First-principles data

formula; space group; system; functional; remark; result; experiment
Cr6AlSiC4; P-6m2; -; DFT-PBEsol; -; volume 9.9 Å³/atom; -
NbTi3Si2Ge2; Pm; +3% biaxial strain in the (001) plane; r²SCAN+D3(BJ); -; density of states at the Fermi level 0.567 states/eV per atom; -
orthorhombic KAgO2; Cmcm; -; DFT-PBEsol; -; static dielectric constant 6.7; -
tetragonal BaCaTi2O6; P4/mmm; (001) plane strained biaxially by +1.5%; optB88-vdW; doubtful; hole mass (harmonic mean over directions) 1.191 m_e; -
WTaS4; P-6m2; -; vdW-DF-cx; doubtful: it includes the strain energy of another functional's geometry; formation energy -1.14 eV/atom; -
monoclinic MnSb2S4; C2/m; +0.75% biaxial strain in the (001) plane; r²SCAN+rVV10; -; volume 23.6 Å³/atom; unstrained MnSb2S4 (Pnma): volume = 22.45 Å³/atom (diffraction)
trigonal Ba3ZrSn2O9; P-3m1; -; PBE0; -; theoretical band gap 4.83 eV; -
orthorhombic magnesium germanium nitride; -; (100) plane strained biaxially by +2%; DFT (LDA); -; "longest distance from N to its first shell of neighbours 2.116 Å; strain normal to the (100) plane -1.461 %"; -
orthorhombic GeSi5; Pmma; under 1.5 GPa pressure; DFT-PBE; without LO-TO splitting; highest zone-center phonon 501 cm-1; -
rhombohedral MnFeCo3Ni3; R-3m; (0001) plane strained biaxially by +1.5%; DFT-PBEsol; -; "lattice constant a 5.000 Å; lattice constant c 12.10 Å; density 8.816 g/cm³; mean distance to the nearest neighbour 2.480 Å; shortest distance from Co to its first shell of neighbours 2.480 Å; longest distance from Co to its first shell of neighbours 2.500 Å"; -
CsCl-type AlPd; -; uniaxially strained by -0.8% along [110]; PET-OMAD-S (machine-learned potential); without LO-TO splitting; highest zone-center phonon 242 cm-1; -
monoclinic WGeSiO6; P2; -; DFT (r2SCAN); -; theoretical smallest direct gap 3.446 eV; -
SnSSe; -; sheet, +1.6% biaxial strain in its plane; hybrid DFT (HSE06); -; theoretical smallest direct gap 2.220 eV; -
monoclinic Ti2WPtSi4; Pm; -; DFT-PBE; -; "lattice constant a 4.847 Å; lattice constant b 3.655 Å; lattice constant c 6.901 Å; density 8.082 g/cm³; mean distance to the nearest neighbour 2.485 Å; β of the conventional cell 99.39 °"; -
cubic Ba2SbTaO6; Fm-3m; -; MACE-MPA-0 (machine-learned potential); -; volume 15.9 Å³/atom; -
tetragonal CsO2; I4/mmm; -; DFT (r2SCAN); -; "density of states within about 0.2 eV of the Fermi level 2.295 states/eV per atom; mean Fermi velocity 0.938 10⁵ m/s"; -